C8H8I2NO2Rh (P-1): theory against experiment

### Volume
| source | value | notes |
|---|---|---|
| measured | 14.70 Å³/atom | 150 K, diffraction |
| r2SCAN+rVV10 | 14.07 Å³/atom | calculated |